Simulation summary

| crystal | space group | system | theory | remark | result | measured |
|---|---|---|---|---|---|---|
| As2 In3 P1 (100) | No. 44 | slab thickness = 6.4 Å | PBEsol | - | theoretical E$_{g}$ (direct) 0.865 eV | bulk As2 In3 P1 (alloy, F-43m): band gap = 0.7 eV (0 K, transmission edge and photoluminescence) |
| ordered AuCuAl$_{0.5}$In$_{1.5}$Te$_{4}$ | No. 5 | - | PBEsol | - | E$_{f}$ -0.21 eV atom⁻¹ | - |
| Bi1 Ca2 F1 | No. 14 | - | BEEF-vdW | doubtful: it includes the strain energy of another functional's geometry | E$_{f}$ -2.03 eV atom⁻¹ | - |
| Cu1 La3 (100) | No. 44 | slab thickness = 3.6 Å | HSE06 | - | theoretical band gap 0.00 eV | - |